## Sn4Ge5C (R3m)
GFN1-xTB (tight binding) results
remark: without LO-TO splitting
highest zone-center phonon: 583 cm⁻¹

## ZrSnO4 (Cmmm)
DFT (PBEsol) results
remark: without LO-TO splitting
highest zone-center phonon: 745 cm⁻¹

## V6BiN2 (P312)
PET-OMAD-S (machine-learned potential) results
remark: without LO-TO splitting
highest zone-center phonon: 643 cm⁻¹

## cubic Ag2O, +1.6% (110) biaxial strain, out-of-plane dimension fixed
DFT (PBEsol) results
remark: without LO-TO splitting
highest zone-center phonon: 538 cm⁻¹
expt.: unstrained Ag2O (Pn-3m): highest zone-centre phonon 540 cm⁻¹ (powder, 300 K, far-infrared absorption)

## AlBNSb (P-6m2)
vdW-DF-cx results
remark: without LO-TO splitting
highest zone-center phonon: 914 cm⁻¹

## body-centered tetragonal ZnO, external pressure of 6 GPa
DFT (LDA) results
remark: without LO-TO splitting
highest zone-center phonon: 638 cm⁻¹
expt.: ZnO (P63mc) at ambient pressure: highest zone-centre phonon 551.7 cm⁻¹ (single crystal, 10 K, inelastic neutron scattering)

## ordered Sn0.25Si0.75 (P-4m2), in the unit cell of GeSi3
GFN1-xTB (tight binding) results
remark: without LO-TO splitting
highest zone-center phonon: 520 cm⁻¹

## CaMn2Se4 (Fd-3m)
MACE-MPA-0 (machine-learned potential) results
remark: without LO-TO splitting
highest zone-center phonon: 242 cm⁻¹

## Zn3AlPAs2 (P-6m2)
PET-OMAD-S (machine-learned potential) results
remark: without LO-TO splitting
highest zone-center phonon: 391 cm⁻¹

## rock-salt TiN (Fm-3m), +2% biaxial strain parallel to (110)
GFN1-xTB (tight binding) results
remark: without LO-TO splitting
highest zone-center phonon: 280 cm⁻¹

## InSbSe3 (R3m), +1.5% biaxial strain parallel to (0001)
r²SCAN+D3(BJ) results
remark: without LO-TO splitting
highest zone-center phonon: 204 cm⁻¹

## MgCuO2 (P3m1)
SevenNet-0 (machine-learned potential) results
remark: without LO-TO splitting
highest zone-center phonon: 513 cm⁻¹

## MoCu5 (Cm)
PET-OMat-S (machine-learned potential) results
remark: without LO-TO splitting
highest zone-center phonon: 248 cm⁻¹

## AlPS4 (P-42c), +1% biaxial strain parallel to (001)
rev-vdW-DF2 results
remark: without LO-TO splitting
highest zone-center phonon: 565 cm⁻¹

## ordered ZrS0.5Se1.5 (P3m1)
GFN1-xTB (tight binding) results
remark: doubtful: it relaxed to a cell whose proportions differ from the given one's by over 8%; without LO-TO splitting
highest zone-center phonon: 284 cm⁻¹

## ZrSi (Cmmm)
PET-OMat-S (machine-learned potential) results
remark: without LO-TO splitting
highest zone-center phonon: 339 cm⁻¹

## KF (Fm-3m), +0.8% biaxial strain parallel to (001)
DFT (LDA) results
remark: without LO-TO splitting
highest zone-center phonon: 220 cm⁻¹
expt.: unstrained KF (Fm-3m): highest zone-centre phonon 185.8 cm⁻¹

## L12 NbRu3 (Pm-3m)
optB88-vdW results
remark: without LO-TO splitting
highest zone-center phonon: 195 cm⁻¹

## TaWAl6 (P4/mmm)
EAM (force field) results
remark: without LO-TO splitting
highest zone-center phonon: 282 cm⁻¹

## CsCl-type RbCl, -2.4% biaxial strain parallel to (110)
DFT (PBEsol) results
remark: without LO-TO splitting
highest zone-center phonon: 127 cm⁻¹
expt.: RbCl (Fm-3m): highest zone-centre phonon 118 cm⁻¹ (film, far-infrared transmission)

## Hf2TaCN2 (Pm)
PET-MAD-S 1.6 (machine-learned potential) results
remark: without LO-TO splitting
highest zone-center phonon: 644 cm⁻¹

## Lu4In4AlGaN10 (Pm)
PET-MAD-S 1.6 (machine-learned potential) results
remark: without LO-TO splitting
highest zone-center phonon: 622 cm⁻¹

## CsCl-type PdAl, external pressure of 5 GPa
PET-OMAD-S (machine-learned potential) results
remark: without LO-TO splitting
highest zone-center phonon: 256 cm⁻¹

## AuYTe2 (P3m1)
PET-OMat-S (machine-learned potential) results
remark: doubtful: it relaxed to a cell whose proportions differ from the given one's by over 8%; without LO-TO splitting
highest zone-center phonon: 221 cm⁻¹

## ordered W0.5Mo0.5Se2 (P-6m2), +1.5% biaxial strain parallel to (0001)
PET-OMAD-S+D3(BJ) (machine-learned potential) results
remark: without LO-TO splitting
highest zone-center phonon: 351 cm⁻¹

## AlB2-type MoB2
BLYP results
remark: without LO-TO splitting
highest zone-center phonon: 797 cm⁻¹

## ordered Ga0.5Al0.5P (P-4m2), uniaxial [100] strain of +3%, laterally clamped
DFT (PBEsol) results
remark: without LO-TO splitting
highest zone-center phonon: 424 cm⁻¹

## WMoS4 (P-6m2), -2% uniaxial strain along [1-100]
PBE+D3(BJ) results
remark: without LO-TO splitting
highest zone-center phonon: 470 cm⁻¹

## ordered Sn0.5Ge0.5 (P63mc)
DFT (r2SCAN) results
remark: without LO-TO splitting
highest zone-center phonon: 237 cm⁻¹

## Se (P3121), ε_[0001] = +2%, uniaxial
optB88-vdW results
remark: without LO-TO splitting
highest zone-center phonon: 190 cm⁻¹
expt.: unstrained Se (trigonal, P3121): highest zone-centre phonon 29.5 meV (A1 mode, Raman)

## Ni2FeSi (Fm-3m), in the unit cell of Ru2FeSi
DFT (r2SCAN) results
remark: without LO-TO splitting
highest zone-center phonon: 205 cm⁻¹

## Al3BiAsSb (P3m1)
DFT (LDA) results
remark: without LO-TO splitting
highest zone-center phonon: 356 cm⁻¹